Th5Sb3 [P63/mcm] by SevenNet-l3i5 (machine-learned potential) -> volume per atom 29.9 Å^3/atom
Zr3GeO8 [P4/mmm, #123], under an applied pressure of 4.5 GPa by PET-MAD-S 1.6 (machine-learned potential) -> volume per atom 10.3 Å^3/atom; vs measured: Zr3GeO8 (I-42m) at ambient pressure: volume = 10.91 Å³/atom (diffraction)
wurtzite MgSe by LAK -> volume per atom 26.6 Å^3/atom
orthorhombic Ba2SiO4 [Pnma, #62] by r2SCAN+D3(BJ) -> volume per atom 15.8 Å^3/atom; vs measured: volume = 15.84 Å³/atom (diffraction)